First-principles data

formula, space group, case, method, remark, result, measured
Ca4Cu, P-421c, -, SevenNet-l3i5 (machine-learned potential), -, modulus of rigidity (Hill average) 8.48 GPa; Hill Young's modulus E_H 22.39 GPa; C11 37.05 GPa; C12 12.96 GPa; C13 12.35 GPa; C33 38.19 GPa, -
Cu3Au-type VPt3, -, "Lu_{V} center, 1 of 8 replaced", GGA-PBEsol, doubtful, total spin magnetic moment of the cell 8.115 Bohr magnetons, -
CaVO3, -, "(100) film, about 8 Å thick, with S for the outermost O", GGA-PBEsol, -, workfunction 4.80 eV, -
Sr2CaIn2As4(010) surface, No. 12, 8.5 Å thick film, HSE, -, calculated minimum direct band gap 0.350 eV, -
VRhSb, No. 216, "v_{Rh} (q = 0) center, vs. pure elements, 24 atoms/cell", PET-OMat-S (machine-learned potential), -, defect formation enthalpy ΔH_f 2.18 eV, -
Ca2Zn4Al3Sn, C222, -, r²SCAN, -, incompressibility 67 GPa, -
HfTaVSi6, No. 3, -, vdW-DF2, -, N(E) within ~0.4 eV of E_F 0.296 states/eV per atom, -
PbSnS2, No. 14, -, r2SCAN+rVV10, -, mean atomic volume 25.4 Å³ per atom, -
BaLaNO, No. 29, "N_{i} (q = 0) center, 32-atom supercell", r²SCAN, -, total spin magnetic moment of the cell 1 Bohr magnetons; maximum spin magnetic moment on a single atom 0.180 Bohr magnetons, -
MgTiN2, No. 166, -, MACE-MPA-0 (machine-learned potential), -, mean atomic volume 9.9 Å³ per atom, -
ordered Ga0.4Al0.6N, No. 139, "Mg_{Al} center (site 1 of 2), 1 of 15 replaced", r²SCAN, -, calculated largest eigenvalue gap in the neighborhood of the Fermi level 2.631 eV; calculated energy gap between occupied and unoccupied states 0.000 eV, "Ga0.4Al0.6N (alloy, wurtzite, P63mc): band gap = 4.72 eV (film, 295 K, optical transmission)"
B2 YAl(110) surface, -, 12.6 Å thick film, HSE, -, workfunction 3.51 eV, -
Ca4ZnO5, I4, -, rigid-ion Morse (force field), -, C44 50.54 GPa; Hill-averaged Poisson ratio 0.261; polycrystalline P-wave velocity 7.268 km/s; aggregate shear-wave velocity V_S 4.131 km/s; Debye temperature (elastic) 583.8 K, -
gamma-H4NI, -, "V_{H} (q = 0) center, 48-atom supercell", DD-RSH-CAM, -, calculated energy gap between occupied and unoccupied states 3.299 eV; total spin magnetic moment of the cell 1 Bohr magnetons; maximum spin magnetic moment on a single atom 0.441 Bohr magnetons, -
FeSeS(010) surface, No. 14, 13.8 Å thick film, GGA-PBEsol, -, surface energy per unit area 1.36 J/m², -
AuCu8(100) surface, No. 139, 11.6 Å thick film, HSE, -, calculated VBM–CBM gap 0.00 eV, -
Sr3IrO6, No. 14, "V_{Sr} (q = 0) center (8-fold site), 40-atom supercell", r2SCAN+D3(BJ)-ATM, not the ground state, total spin magnetic moment of the cell 10 Bohr magnetons; maximum spin magnetic moment on a single atom 1.295 Bohr magnetons, -
RbAu2PSe4, No. 23, -, HISS, -, calculated minimum direct band gap 2.580 eV, -
PdAl5, No. 140, -, HISS, -, N(E) within ~0.4 eV of E_F 0.204 states/eV per atom, -
HfAsP(100) surface, No. 129, 10.7 Å thick film, HSE, doubtful, N(E) within ~0.2 eV of E_F 0.283 states/eV per atom, -
CsInBr2(001) surface, No. 15, 6.7 Å thick film, GGA-PBEsol, -, valence band maximum below the vacuum level 4.38 eV, -
PdSnS, No. 29, -, PET-MAD-S 1.6 (machine-learned potential), -, modulus of rigidity (Hill average) 45.81 GPa; Hill Young's modulus E_H 119.1 GPa; Hill-averaged Poisson ratio 0.300; polycrystalline P-wave velocity 4.701 km/s; aggregate shear-wave velocity V_S 2.513 km/s; Debye temperature (elastic) 309.8 K, -
Ti3Co2Ni, C2/c, -, MACE-MPA-0 (machine-learned potential), -, incompressibility 158 GPa, -
Ti2Co4Al3, No. 164, "Sn_{Al} center (14-fold site), 1 of 12 replaced", r²SCAN, doubtful, energy of substitution 1.41 eV, -
SrZnBiH, P3m1, "(11-20) surface, 9.0 Å film", GGA-PBEsol, -, valence band maximum below the vacuum level 4.29 eV, -
BaH4O2I2, No. 15, -, HSE, -, calculated largest eigenvalue gap in the neighborhood of the Fermi level 4.781 eV; calculated energy gap between occupied and unoccupied states 4.781 eV, -
Zn2GeTe4(101) surface, No. 121, 10.6 Å thick film, HSEsol, -, calculated VBM–CBM gap 1.75 eV, -
lithium niobite, No. 160, "Ta_{Nb} center, 1 of 13 replaced", AM05, doubtful: it includes the strain energy of another functional's geometry, energy of substitution 0.05 eV, -
PtCuAl3(11-20) surface, No. 156, 8.4 Å thick film, AM05, -, N(E) within ~0.2 eV of E_F 0.284 states/eV per atom, -
V5Cr(100) surface, No. 65, 8.3 Å thick film, r²SCAN, -, surface energy per unit area 2.75 J/m², -
SrPtAuSn2, P4/nmm, "(100) surface, 4.7 Å film", GGA-PBEsol, -, N(E) within ~0.2 eV of E_F 0.518 states/eV per atom, -
SrGa2B2O7, No. 155, "Ge_{Ga} center, 12.5% Ge-doped", GGA-PBEsol, -, total spin magnetic moment of the cell 1 Bohr magnetons; maximum spin magnetic moment on a single atom 0.148 Bohr magnetons, -